## ordered In0.25Ga0.25Al0.5P0.5Sb0.5 (space group P2, No. 3), ε_biax = +2.4% in the (001) plane
PET-OMat-S (machine-learned potential) results
remark: without LO-TO splitting
ω_max(Γ): 353 1/cm

## C15 NbCr2, under biaxial strain of +1.5% in the (001) plane, other dimensions fixed
HISS results
remark: without LO-TO splitting
ω_max(Γ): 394 1/cm

## ordered Rb0.5Na0.5Au2P (space group I-4, No. 82)
PBEsol results
remark: without LO-TO splitting
ω_max(Γ): 473 1/cm

## Sc4IrAu (space group P4/mmm, No. 123), same cell size and shape as Ti4IrAu
PET-OMat-S (machine-learned potential) results
remark: without LO-TO splitting
ω_max(Γ): 324 1/cm

## Sn6O (space group P-31m, No. 162)
PET-OMAD-S (machine-learned potential) results
remark: without LO-TO splitting
ω_max(Γ): 137 1/cm

## Sr2SnO4 (space group Cmce), at 5 GPa
rigid-ion Morse (force field) results
remark: doubtful; without LO-TO splitting
ω_max(Γ): 926 1/cm

## monoclinic gallium(III) sulfide, at 8 GPa
r2SCAN+D3(BJ)-ATM results
remark: without LO-TO splitting
ω_max(Γ): 435 1/cm
observed: Ga2S3 (Cc) at ambient pressure: highest zone-centre phonon 407 cm⁻¹ (powder, Raman scattering)

## NaCl-type thallium(I) iodide
r2SCAN results
remark: without LO-TO splitting
ω_max(Γ): 49 1/cm
observed: TlI (CsCl type, Pm-3m): zone-centre TO phonon 53 cm⁻¹ (infrared absorption)

## ordered Mg0.25Hg0.75Se0.25Te0.75 (space group R3m, No. 160), ε_biax = +0.8% in the (0001) plane
SOGGA results
remark: without LO-TO splitting
ω_max(Γ): 256 1/cm

## Lu3FeSb (space group Pm-3m)
PET-OMat-S (machine-learned potential) results
remark: without LO-TO splitting
ω_max(Γ): 172 1/cm

## Nb2FePtSn2 (space group I-42d, No. 122), ε_biax = -3% in the (100) plane
PBEsol results
remark: without LO-TO splitting
ω_max(Γ): 292 1/cm

## Ga2ZnGeN4 (space group I-4, No. 82)
PBEsol results
remark: without LO-TO splitting
ω_max(Γ): 699 1/cm

## Bi2O2S (bismuth oxysulfide) (space group P-3m1, No. 164), ε_biax = -2% in the (0001) plane
PET-OMat-S (machine-learned potential) results
remark: without LO-TO splitting
ω_max(Γ): 374 1/cm

## RhSn2 (space group I4/mcm, No. 140), ε_biax = +1% in the (110) plane
MACE-MPA-0 (machine-learned potential) results
remark: without LO-TO splitting
ω_max(Γ): 153 1/cm

## spinel CdIn2O4 (space group Fd-3m)
PET-OMat-S (machine-learned potential) results
remark: without LO-TO splitting
ω_max(Γ): 563 1/cm

## PNO (space group Cc), +3% biaxial strain in the (001) plane
PBEsol results
remark: without LO-TO splitting
ω_max(Γ): 1292 1/cm

## Mg2Si2PSbAs2 (space group C2), +1.5% biaxial strain in the (001) plane
PBEsol results
remark: without LO-TO splitting
ω_max(Γ): 438 1/cm

## Y2H2ClI3 (space group P3m1, No. 156)
HSE06+D3 results
remark: without LO-TO splitting
ω_max(Γ): 1011 1/cm

## Cr3N (space group P6322, No. 182)
r2SCAN results
remark: without LO-TO splitting
ω_max(Γ): 673 1/cm

## ZnIr2Ga (space group Fm-3m, No. 225), same cell size and shape as ZnCo2Ga
N12 results
remark: without LO-TO splitting
ω_max(Γ): 301 1/cm

## Rb3TaSeTe3 (space group R3m, No. 160), same cell size and shape as K3TaSeTe3
PBEsol results
remark: without LO-TO splitting
ω_max(Γ): 281 1/cm

## FeAuF6 (space group R-3, No. 148)
PBEsol results
remark: without LO-TO splitting
ω_max(Γ): 503 1/cm

## Al3B2As5 (space group Imm2, No. 44)
PET-OMat-S+D3(BJ) (machine-learned potential) results
remark: without LO-TO splitting
ω_max(Γ): 609 1/cm

## η-AuSn4 (space group Ccce), -0.8% biaxial strain in the (010) plane
SevenNet-l3i5 (machine-learned potential) results
remark: without LO-TO splitting
ω_max(Γ): 117 1/cm